formula, space group, system, theory, remark, result
CaScPt2, P4/mmm, "neutral vacant Sc site (VSc), in the scandium-rich limit", r²SCAN, -, defect formation enthalpy ΔH_f 3.73 eV
Ti3GeO8, Cmmm, -, HSE, -, calculated E_g (direct) 3.14 eV
ScNiCu2, I4/mmm, -, r²SCAN, -, mass density 7.25 g cm⁻³; energy above the convex hull of competing phases 58 meV atom⁻¹; cohesive energy per atom 4.37 eV/atom; density of states at the Fermi level 0.43 per eV per atom
NiAuSb4, P21/c, -, r²SCAN, -, atomic volume 22.8 Å³/atom
Sr8Pd23HfO32, I-4m2, (101) facet, r²SCAN, -, E_surf 1.51 J/m^2
V3Mn2Ru, P-3m1, -, r²SCAN, -, atomic volume 13.5 Å³/atom
KPO2NH, R-3, -, r²SCAN, -, incompressibility 36 GPa
La3Ni3Ga, Cmcm, (010) facet, r²SCAN, "on (010), C next to La, H to La and Ni", "E_a(CH4(g) dissociative adsorption, r2SCAN) 0.658 eV; r2SCAN energy of CH4 fragments coadsorbed on neighboring sites -0.65 eV; E_TS for CH4 dissociation in r2SCAN 0.66 eV"
AgAl5O8, F-43m, (110) facet, r2SCAN+rVV10, -, E_surf 1.21 J/m^2
alpha-Zn2V2O7, -, -, r²SCAN, -, separation between the self-trapped electron level and the bottom of the conduction band 0.88 eV; self-trapping energy of the electron polaron 0.33 eV; depth of the self-trapped electron level on V 0.88 eV
Mg15ZnGe8Si8N32, P1, -, r2SCANh, -, magnetization M 0.00 Bohr magnetons per atom
PtGeS, Pca2_1, neutral vacant Pt site (VPt), r²SCAN, -, net magnetic moment of the vacancy supercell relative to the pristine supercell 0.00 μB
6-MnP4, -, "(001) facet, NM calculation", r²SCAN, -, electron work function 5.34 eV
Zr2Te3, R-3, (2-1-16) facet, r2SCAN+rVV10, -, E_surf 0.72 J/m^2
MgAl2S4, R-3m, -, r2SCAN+rVV10, -, magnetization M 0.00 Bohr magnetons per atom
cubic Gd2O3, -, -, "an estimate of Ce³⁺'s light (PBEsol ΔSCF and a learned potential's force constants, scaled to measurement)", -, estimated Ce³⁺ 5d–4f photoluminescence (PL) energy 2.24 eV
Eu3Au, Pnma, -, r²SCAN, -, incompressibility 25 GPa
Sr2Bi2S5, P-3m1, -, r2SCAN+rVV10, -, mass density 5.22 g cm⁻³; energy above the convex hull of competing phases 57 meV atom⁻¹; cohesive energy per atom 4.02 eV/atom
Cu2MgSiSe3S, Pmn2_1, (110) facet, r²SCAN, -, E_surf 0.30 J/m^2
CaPtAl6, P4/mmm, (103) surface, r²SCAN, -, E_surf 1.21 J/m^2
K2Te2O5, P2_1/c, -, HSE, -, calculated E_g (direct) 4.77 eV; calculated electronic band gap E_g with SOC included 4.62 eV
MnSeO3, Pnma, (001) facet, r2SCAN+rVV10, -, E_surf 0.48 J/m^2
Gd2Ti2O7 pyrochlore, -, -, r2SCAN+U, -, magnetization M 0.00 Bohr magnetons per atom
Pt3B, P6_322, -, r²SCAN, -, incompressibility 249 GPa